Computed values

formula & symmetry & case & experimental value & theory & remark & computed minimum direct band gap [eV] \\
\hline
InGaAl2N4 & Pm, no. 6 & (010) plane strained biaxially by +2.4%, remaining dimensions unchanged & - & HSE06@PBE & - & 2.472 \\
Cu$_{2}$O & Pn-3m & pressure: 6 GPa & Cu2O (Pn-3m) at ambient pressure: band gap 2.0 eV (bulk) & HSE06 & - & 2.184 \\
Ca2HgB2O6 & R-3m & - & - & HSE06@PBE & - & 2.974 \\
Y2CoAgBi2 & R3m & +2% biaxial strain in the (0001) plane, other dimensions held & - & rev-vdW-DF2 & doubtful: the gap is so narrow that the bands may be crossed or inverted & 0.086 \\
GeTiO$_{3}$ & R-3 & - & - & r²SCAN & - & 1.759 \\
ZrS$_{2}$ & P4$_{2}$/nmc & - & - & HSE06@PBE & - & 1.983 \\
Y$_{2}$ScAlO$_{6}$ & P4/mmm & - & - & PBE & - & 2.392 \\
SnSiO4 & R-3m & at 8 GPa & - & LDA & - & 3.306 \\
Sc2In2GaN5 & Cm & +4.5% shear strain between [100] and [010] & - & r2SCAN+SOC & - & 2.329 \\
PtPdSe$_{2}$S$_{2}$ & - & sheet & - & r²SCAN & - & 1.641 \\
AlBN$_{2}$ & P-6m2 & - & - & LDA & - & 2.333 \\
Y3AlO6 & R3 & on the lattice of In3AlO6 & - & HSEsol & - & 6.708 \\
ordered In$_{0.5}$Al$_{0.5}$P & P3m1 & - & In0.5Al0.5P (alloy, F-43m): smallest direct gap 2.69 eV (film, 5 K) & GW (G0W0@PBE) & - & 2.412 \\
ordered Sc$_{0.75}$Ga$_{0.25}$N & Cmmm & - & - & GW (G0W0@PBE) & - & 1.306 \\
BaAl$_{2}$SnO$_{6}$ & R32 & - & - & revPBE & - & 0.443 \\
ordered GaP$_{0.5}$As$_{0.5}$ & P3m1 & biaxially strained by +3% in the (0001) plane & GaP0.5As0.5 (alloy, F-43m): smallest direct gap 2.04 eV (polycrystal, 1e+17 carriers per cm³, 300 K, electroreflectance) & r²SCAN & - & 0.917 \\
Zn$_{4}$GeSiO$_{8}$ & I-4 & - & - & r²SCAN & - & 2.875 \\
ordered Ge$_{0.25}$Si$_{0.75}$O$_{2}$ & P-4m2 & pressure: 6 GPa & - & HSE06@PBE & - & 6.869 \\
Li5F3Cl2 & R-3m & at 3 GPa & - & PBEsol & - & 4.683 \\
In2AlP3 & P3m1 & - & - & HSE06@PBE & - & 1.875 \\
laffittite (AgHgAsS$_{3}$) & - & biaxially strained by +0.5% in the (001) plane & unstrained AgHgAsS3 (Cc): optical gap 1.9 eV (at an unstated temperature) & mBJ & - & 1.855 \\
NaLaS$_{2}$ & R-3m & using the NaLuS$_{2}$ cell parameters & - & PBEsol & - & 2.101 \\
NaLaTi$_{2}$O$_{6}$ & P4/mmm & - & - & HSE03 & - & 3.360 \\
Ba$_{2}$ZrTiO$_{6}$ & Amm2 & +2.25% shear, axes [010] and [100] & - & PBE & - & 3.049 \\